crystal & symmetry & theory & remark & result & measured \\
\hline
zircon-type ErVO$_4$ & - & GGA-PBE & - & bulk modulus 133 GPa & bulk modulus 136 GPa (from Brillouin-scattering elastic constants) \\
Mo$_2$C & Pbcn, #60 & r²SCANh & - & lattice parameter along the a axis 4.711 Å; length of lattice vector b 6.022 Å; unit-cell edge length c 5.195 Å & a = 4.733, b = 6.029, c = 5.205 Å (orthorhombic beta phase, 300 K, Pbcn setting, powder XRD, on the paper's own axes) \\
CsCl-type TiFe & - & r²SCANh & - & lattice parameter along the a axis 3.048 Å & a = 2.979 Å \\
Hg7InS6Cl5 & P-1 & optB86b-vdW & - & E$_{form}$ -0.52 eV/atom & - \\
brown phase BaNd$_2$CuO$_5$ & - & HSE & 4f levels left out & calculated direct band gap 3.88 eV & - \\
eulytite-type Bi$_4$Ge$_3$O$_{12}$ & - & r²SCAN+D3 & - & C33 128 GPa; C44 45.1 GPa; C66 45.1 GPa & C44 43.6 GPa (single crystal, 298 K) \\
cubic BaSnO$_3$ & - & PBE+D3 & - & C33 267 GPa; C44 92.7 GPa; C66 92.7 GPa & - \\
wakefieldite-(Nd) (NdVO$_4$) & - & optB86b-vdW & without LO-TO splitting & maximum zone-center phonon frequency (no LO-TO splitting) 874 cm^-1 & highest zone-centre phonon 871.1 cm⁻¹ (Raman) \\